Computed values

SrBeSbH (P3m1, trigonal), As atom occupying a Sb lattice site (AsSb), 1-in-9 replacement
functional: HSE06
calculated widest band gap in the vicinity of the Fermi level: 1.990 eV
calculated energy gap between occupied and unoccupied states: 1.990 eV

WTiO4 (I41md), (110) surface, 4.7 Å film
functional: PBEsol
work function φ: 4.9 eV

magnesium tetraboride (Pnma, orthorhombic), Ru atom occupying a Mg lattice site (RuMg), 1-in-8 replacement
functional: PBEsol
remark: doubtful: the moment doesn't fit the electron count, so bands are partly filled on this k-mesh
total spin magnetic moment of the cell: 0.889 Bohr magnetons
largest local magnetic moment (spin contribution): 0.501 Bohr magnetons

indium tin oxide In2SnO5 (Cmcm, orthorhombic), (0 0 1) face, 15.7 Å slab
functional: PBEsol
VBM depth below vacuum: 6.7 eV

hexagonal Mn3Sn
functional: HSE06
near-Fermi-level density of states (DOS, window half-width ≈ 0.4 eV): 0.504 states/eV per atom
degree of spin polarisation around E_F: -56.99 %
largest local magnetic moment (spin contribution): 4.141 Bohr magnetons
measured: ordered moment = 3 μB (hexagonal, AB-stacked breathing kagome, for Mn, neutron diffraction)

Cr-Mn compound Cr5Mn (Cmmm, orthorhombic)
functional: revTPSS
remark: doubtful: it includes the strain energy of another functional's geometry
ΔH_f: 0.0 eV atom⁻¹

Sc-Fe-Co compound Sc2FeCo3 (P63/mmc, hexagonal)
functional: r2SCAN
near-Fermi-level density of states (DOS, window half-width ≈ 0.4 eV): 0.792 states/eV per atom
degree of spin polarisation around E_F: -45.06 %
largest local magnetic moment (spin contribution): 2.745 Bohr magnetons

monoclinic indium vanadate (C2/m, monoclinic), Zr atom occupying an In lattice site (Zr(In)) (site 2 of 2), 1-in-4 replacement
functional: PBEsol
energy of substitution: -4.4 eV